Calculated properties

Formula  Symmetry  Functional  Remark  Result  observed
Ruddlesden-Popper distrontium titanate  I4/mmm  HSE06  -  ion-clamped dielectric constant 4.21; refractive index n 2.05; n<sub>max</sub> − n<sub>min</sub> 0.030; reflectance R (hν < E<sub>g</sub>) 0.119; electronic polarizability 11.7 Å³ per formula unit  electronic permittivity 4.5 (powder, infrared reflectivity fit)
monoclinic Cu<sub>3</sub>P<sub>11</sub> (copper phosphide)  Cm  HSE06  -  ion-clamped dielectric constant 10.7; refractive index n 3.27; n<sub>max</sub> − n<sub>min</sub> 0.108; reflectance R (hν < E<sub>g</sub>) 0.282; electronic polarizability 45.9 Å³ per formula unit  -
LaAgSe2  P21/c  HSE06  -  ion-clamped dielectric constant 8.05; refractive index n 2.84; n<sub>max</sub> − n<sub>min</sub> 0.127; reflectance R (hν < E<sub>g</sub>) 0.229; electronic polarizability 16.7 Å³ per formula unit  -
hexagonal YInSeS  P-6m2  HSE06  -  ion-clamped dielectric constant 7.79; refractive index n 2.79; n<sub>max</sub> − n<sub>min</sub> 0.172; reflectance R (hν < E<sub>g</sub>) 0.223; electronic polarizability 17.6 Å³ per formula unit  -
monoclinic ZnCrO(PO<sub>4</sub>)  C2/c  HSE06  -  ion-clamped dielectric constant 3.39; refractive index n 1.84; n<sub>max</sub> − n<sub>min</sub> 0.145; reflectance R (hν < E<sub>g</sub>) 0.088; electronic polarizability 9.53 Å³ per formula unit  -
orthorhombic Ca<sub>5</sub>Sn<sub>2</sub>As<sub>6</sub> (calcium tin arsenide)  Pbam  r2SCAN and r2SCAN+rVV10  -  ion-clamped dielectric constant 11.1; lattice contribution to the static dielectric constant 8.34; refractive index n 3.33; n<sub>max</sub> − n<sub>min</sub> 0.163; reflectance R (hν < E<sub>g</sub>) 0.289; electronic polarizability 60.8 Å³ per formula unit  -
monoclinic Cu<sub>3</sub>(OH)<sub>2</sub>F<sub>4</sub>  P2<sub>1</sub>/c  r2SCAN and HSE06  -  ion-clamped dielectric constant 2.69; lattice contribution to the static dielectric constant 3.34; refractive index n 1.64; n<sub>max</sub> − n<sub>min</sub> 0.082; reflectance R (hν < E<sub>g</sub>) 0.059; electronic polarizability 9.56 Å³ per formula unit  -
tetragonal BiMgO<sub>2</sub>F  P4mm  r2SCAN  -  ion-clamped dielectric constant 3.80; lattice contribution to the static dielectric constant 16.6; refractive index n 1.95; n<sub>max</sub> − n<sub>min</sub> 0.278; reflectance R (hν < E<sub>g</sub>) 0.104; electronic polarizability 8.20 Å³ per formula unit  -
monoclinic yttrium dititanate (Y<sub>2</sub>Ti<sub>2</sub>O<sub>7</sub>)  C2/m  r2SCAN  -  ion-clamped dielectric constant 3.87; lattice contribution to the static dielectric constant 10.7; refractive index n 1.97; n<sub>max</sub> − n<sub>min</sub> 0.073; reflectance R (hν < E<sub>g</sub>) 0.106; electronic polarizability 18.9 Å³ per formula unit  Y2Ti2O7 (Fd-3m): refractive index 2.34 (quoted bulk value)
hexagonal YAuS<sub>2</sub> (yttrium gold sulfide)  P6<sub>3</sub>/mmc  r2SCAN and r2SCAN+rVV10  has imaginary modes  ion-clamped dielectric constant 5.69; lattice contribution to the static dielectric constant 3.95; refractive index n 2.38; n<sub>max</sub> − n<sub>min</sub> 0.433; reflectance R (hν < E<sub>g</sub>) 0.167; electronic polarizability 15.3 Å³ per formula unit  -
aluminogermanate sodalite Na<sub>4</sub>Al<sub>3</sub>Ge<sub>3</sub>O<sub>12</sub>Cl  -  r2SCAN  -  ion-clamped dielectric constant 2.33; lattice contribution to the static dielectric constant 2.66; refractive index n 1.53; n<sub>max</sub> − n<sub>min</sub> 0.000; reflectance R (hν < E<sub>g</sub>) 0.044; electronic polarizability 27.0 Å³ per formula unit  -
trigonal ytterbium diiodide (YbI<sub>2</sub>)  P-3m1  r2SCAN and r2SCAN+rVV10  -  ion-clamped dielectric constant 4.64; lattice contribution to the static dielectric constant 1.91; refractive index n 2.15; n<sub>max</sub> − n<sub>min</sub> 0.314; reflectance R (hν < E<sub>g</sub>) 0.134; electronic polarizability 15.3 Å³ per formula unit  -
rhombohedral PdPtF<sub>6</sub> (palladium platinum fluoride)  R-3  r2SCAN and HSE06  -  ion-clamped dielectric constant 3.28; lattice contribution to the static dielectric constant 1.71; refractive index n 1.81; n<sub>max</sub> − n<sub>min</sub> 0.069; reflectance R (hν < E<sub>g</sub>) 0.083; electronic polarizability 10.8 Å³ per formula unit  -
orthorhombic strontium dinitrate (Sr(NO<sub>3</sub>)<sub>2</sub>)  Fdd2  r2SCAN  -  ion-clamped dielectric constant 2.46; lattice contribution to the static dielectric constant 6.75; refractive index n 1.57; n<sub>max</sub> − n<sub>min</sub> 0.138; reflectance R (hν < E<sub>g</sub>) 0.049; electronic polarizability 9.43 Å³ per formula unit  Sr(NO3)2 (Pa-3): electronic permittivity 2.46; Sr(NO3)2 (cubic, Pa-3): refractive index 1.5878 (at 589 nm)
orthorhombic BaCaTa<sub>2</sub>O<sub>7</sub> (barium calcium tantalum oxide)  Immm  r2SCAN  -  ion-clamped dielectric constant 4.27; lattice contribution to the static dielectric constant 41.4; refractive index n 2.07; n<sub>max</sub> − n<sub>min</sub> 0.052; reflectance R (hν < E<sub>g</sub>) 0.121; electronic polarizability 19.3 Å³ per formula unit  -
orthorhombic LiGeNbO<sub>5</sub>  Pnma  r2SCAN  -  ion-clamped dielectric constant 3.72; lattice contribution to the static dielectric constant 8.90; refractive index n 1.93; n<sub>max</sub> − n<sub>min</sub> 0.089; reflectance R (hν < E<sub>g</sub>) 0.101; electronic polarizability 11.1 Å³ per formula unit  electronic permittivity 4.79 (single crystal, along b, polarized IR reflectance)
B1 manganous oxide  -  HSE06  -  ion-clamped dielectric constant 4.60; refractive index n 2.15; n<sub>max</sub> − n<sub>min</sub> 0.000; reflectance R (hν < E<sub>g</sub>) 0.133; electronic polarizability 2.85 Å³ per formula unit  electronic permittivity 4.95 (experimental column of Table I), refractive index 2.16 (manganosite, at 589 nm)
Ag2CuF6  P21/c  HSE06  -  ion-clamped dielectric constant 3.55; refractive index n 1.88; n<sub>max</sub> − n<sub>min</sub> 0.242; reflectance R (hν < E<sub>g</sub>) 0.094; electronic polarizability 13.4 Å³ per formula unit  -
Ag5VS4F2  Amm2  HSE06  -  ion-clamped dielectric constant 7.55; refractive index n 2.75; n<sub>max</sub> − n<sub>min</sub> 0.416; reflectance R (hν < E<sub>g</sub>) 0.217; electronic polarizability 37.5 Å³ per formula unit  -
monoclinic Li<sub>2</sub>SnS<sub>3</sub> (lithium tin sulfide)  C2/c  HSE06  -  ion-clamped dielectric constant 5.90; refractive index n 2.43; n<sub>max</sub> − n<sub>min</sub> 0.180; reflectance R (hν < E<sub>g</sub>) 0.174; electronic polarizability 16.2 Å³ per formula unit  -
tetragonal Cu<sub>2</sub>ScO<sub>4</sub> (copper scandium oxide)  I4<sub>1</sub>/a  r2SCAN and PBEsol+U  -  ion-clamped dielectric constant 10.0; lattice contribution to the static dielectric constant 7.21; refractive index n 3.17; n<sub>max</sub> − n<sub>min</sub> 0.580; reflectance R (hν < E<sub>g</sub>) 0.270; electronic polarizability 12.4 Å³ per formula unit  -
trigonal bismuth oxysulphide (Bi<sub>2</sub>O<sub>2</sub>S)  P-3m1  HSE06  -  ion-clamped dielectric constant 8.89; refractive index n 2.98; n<sub>max</sub> − n<sub>min</sub> 0.029; reflectance R (hν < E<sub>g</sub>) 0.248; electronic polarizability 16.0 Å³ per formula unit  -
alpha-lithium aluminum hexafluoride  -  HSE06  -  ion-clamped dielectric constant 1.91; refractive index n 1.38; n<sub>max</sub> − n<sub>min</sub> 0.009; reflectance R (hν < E<sub>g</sub>) 0.026; electronic polarizability 5.19 Å³ per formula unit  refractive index 1.3714
monoclinic MgRuO<sub>4</sub> (magnesium ruthenium oxide)  P2/c  HSE06  -  ion-clamped dielectric constant 6.53; refractive index n 2.55; n<sub>max</sub> − n<sub>min</sub> 0.530; reflectance R (hν < E<sub>g</sub>) 0.191; electronic polarizability 9.95 Å³ per formula unit  -
cubic holmium dititanate (Ho<sub>2</sub>Ti<sub>2</sub>O<sub>7</sub>)  Fd-3m  HSE06  -  ion-clamped dielectric constant 4.88; refractive index n 2.21; n<sub>max</sub> − n<sub>min</sub> 0.000; reflectance R (hν < E<sub>g</sub>) 0.142; electronic polarizability 17.1 Å³ per formula unit  -
orthorhombic Cu<sub>2</sub>MnSiSe<sub>4</sub>  Pmn2<sub>1</sub>  r2SCAN and HSE06  -  ion-clamped dielectric constant 6.73; lattice contribution to the static dielectric constant 1.87; refractive index n 2.60; n<sub>max</sub> − n<sub>min</sub> 0.079; reflectance R (hν < E<sub>g</sub>) 0.197; electronic polarizability 27.2 Å³ per formula unit  -
Ag3BiS3  R3c  r2SCAN  -  ion-clamped dielectric constant 8.51; lattice contribution to the static dielectric constant 6.78; refractive index n 2.92; n<sub>max</sub> − n<sub>min</sub> 0.104; reflectance R (hν < E<sub>g</sub>) 0.240; electronic polarizability 27.2 Å³ per formula unit  -
KCdZn2(BO3)2F  P-31c  r2SCAN  -  ion-clamped dielectric constant 2.85; lattice contribution to the static dielectric constant 4.73; refractive index n 1.69; n<sub>max</sub> − n<sub>min</sub> 0.127; reflectance R (hν < E<sub>g</sub>) 0.065; electronic polarizability 15.0 Å³ per formula unit  -
tetragonal BeSiSb<sub>2</sub>  I-42d  HSE06  -  ion-clamped dielectric constant 11.5; refractive index n 3.39; n<sub>max</sub> − n<sub>min</sub> 0.011; reflectance R (hν < E<sub>g</sub>) 0.296; electronic polarizability 18.0 Å³ per formula unit  -
monoclinic YAg<sub>2</sub>BiS<sub>4</sub> (yttrium silver bismuth sulfide)  P2/m  HSE06  -  ion-clamped dielectric constant 9.38; refractive index n 3.06; n<sub>max</sub> − n<sub>min</sub> 0.313; reflectance R (hν < E<sub>g</sub>) 0.258; electronic polarizability 30.8 Å³ per formula unit  -
Nd2O2S  P-3m1  HSE06  -  ion-clamped dielectric constant 4.65; refractive index n 2.16; n<sub>max</sub> − n<sub>min</sub> 0.001; reflectance R (hν < E<sub>g</sub>) 0.134; electronic polarizability 12.2 Å³ per formula unit  -
InS  R3m  HSE06  -  ion-clamped dielectric constant 6.03; refractive index n 2.46; n<sub>max</sub> − n<sub>min</sub> 0.155; reflectance R (hν < E<sub>g</sub>) 0.177; electronic polarizability 7.87 Å³ per formula unit  -